First-principles data

[HSE06 hybrid DFT] Hf2GaN (space group P63/mmc): formation energy = -1.17 eV/atom
[HSE06 hybrid DFT] Ca₂Cu₂Sn (space group Cmmm): formation energy = -0.32 eV/atom
[HISS+SOC] MgHfZn (space group P4/nmm): theoretical band gap = 0.00 eV
[r2SCAN meta-GGA] Ag₂AuIn (space group F4̄3m): density = 11.88 g/cm³, mean distance to the nearest neighbour = 2.882 Å, lattice constant a = 6.656 Å, mean distance from the Au site to its 10 nearest neighbours = 2.971 Å
[BEEF-vdW] Ba₂Y₂O₅ (space group C2/m): bulk modulus = 95 GPa
[DFT (PBEsol)] Ta2ZrTiN4 (space group P3m1): bulk modulus = 315 GPa
[r2SCAN meta-GGA] KCs₂BP₂ (space group I4/mmm): formation energy = -0.35 eV/atom
[SevenNet-0 (machine-learned potential)] Gd5In (space group P4/mmm): elastic constant C44 = 7.40 GPa, Poisson's ratio (Hill average) = 0.417, longitudinal speed of sound in a polycrystal = 2.445 km/s, transverse speed of sound in a polycrystal = 0.921 km/s, elastic Debye temperature = 98.85 K
[PET-OMat-S (machine-learned potential)] SnSi3 (space group P-3m1): volume = 23.9 Å³/atom
[r2SCAN meta-GGA] Hf2ZrTaSi2 (space group Fmm2): electron-phonon coupling constant λ = 0.281, electrons' mean free path at 300 K = 7.920 nm
[DFT (PBEsol)] Mg₃CdB₈ (space group P6/mmm): density of states within about 0.4 eV of the Fermi level = 0.214 states/eV per atom, shear modulus (Hill average) = 102.3 GPa, Young's modulus (Hill average) = 251.5 GPa, elastic constant C11 = 420.1 GPa, elastic constant C12 = 75.60 GPa, elastic constant C13 = 40.31 GPa
[HSE06 hybrid DFT] InGaAl₂P₂Sb₂ (space group P2), +2.4% biaxial strain in the (001) plane: lattice constant a = 6.030 Å, lattice constant b = 6.077 Å, lattice constant c = 5.774 Å, density = 4.269 g/cm³, mean distance to the nearest neighbour = 2.519 Å, shortest distance from In to its first shell of neighbours = 2.599 Å
[DFT (PBEsol)] TiMoNiAu (space group P4mm): formation energy = -0.17 eV/atom
[B1WC] Sc₅CuS₈ (space group F4̄3m): theoretical smallest direct gap = 2.106 eV
[SCAN+rVV10] AgInGe2O6 (space group R3): density of states within about 0.2 eV of the Fermi level = 0.215 states/eV per atom
[PET-OMat-S (machine-learned potential)] Rb₅AuI₄ (space group I4/mmm), +1.5% biaxial strain in the (001) plane: volume = 52.7 Å³/atom
[DFT (PBEsol)] pyroxene-type BiGaO₃, -0.75% biaxial strain in the (010) plane: lowest optical phonon at the zone centre (negative if imaginary) = 15.50 cm⁻¹, mean electronic relative permittivity = 5.351, long-wavelength refractive index (mean over directions) = 2.313
[EAM (force field)] Cu₆MgAl (space group Fm3̄m): bulk modulus = 107 GPa
[r2SCAN meta-GGA] ZrPt (space group Pmma): volume = 18.2 Å³/atom; vs experiment: ZrPt (Pm-3m): volume = 18.13 Å³/atom (diffraction)
[DFT (PBEsol)] NaAuBaTeSe (space group P2): volume = 31.7 Å³/atom
[PET-OMAD-S (machine-learned potential)] Si3CSn2 (space group Imm2), -0.75% biaxial strain in the (100) plane: volume = 20.2 Å³/atom
[r2SCAN+rVV10] Li₂CdI₄ (space group I4̄2m): theoretical smallest direct gap = 3.382 eV
[DFT-LDA] ScGaCO (space group R3̄m): mean electron effective mass = 0.72 m_e
[r2SCAN meta-GGA] Ni₅Al (space group Cmmm), -4.5% uniaxial strain along [001]: lattice constant a = 3.588 Å, lattice constant b = 10.71 Å, lattice constant c = 3.346 Å, density = 8.279 g/cm³, mean distance to the nearest neighbour = 2.432 Å, shortest distance from Ni to its first shell of neighbours = 2.423 Å
[HSE06 hybrid DFT] LuAlTa2O8 (space group Cmmm), on the lattice of ScAlTa2O8: theoretical smallest direct gap = 4.117 eV
[r2SCAN meta-GGA] Ti₂PtAu (space group Cmmm): density = 12.79 g/cm³, mean distance to the nearest neighbour = 2.777 Å, lattice constant a = 5.554 Å, lattice constant b = 7.982 Å, lattice constant c = 2.858 Å, mean distance from the Ti site to its 12 nearest neighbours = 2.819 Å
[DFT (PBEsol)] SrAg₂P (space group I4̄m2): formation energy = -0.40 eV/atom
[DFT (PBEsol)] BaSrSe2O6 (space group R-3), +1.5% uniaxial strain along [1-100], other dimensions held: static dielectric constant = 11.6
[r2SCAN meta-GGA] CaMgFe₄O₆ (space group C2/m): formation energy = -1.83 eV/atom
[DFT (PBEsol)] B4 MgSe: theoretical band gap = 2.52 eV; vs experiment: MgSe (zinc blende, F-43m): band gap = 4.05 eV (300 K)
[DFT (PBEsol)] H₄NF (space group P6₃mc): bulk modulus = 34 GPa
[HSE06 hybrid DFT] B₇NP₆ (space group I4̄m2): lowest optical phonon at the zone centre (negative if imaginary) = 92.89 cm⁻¹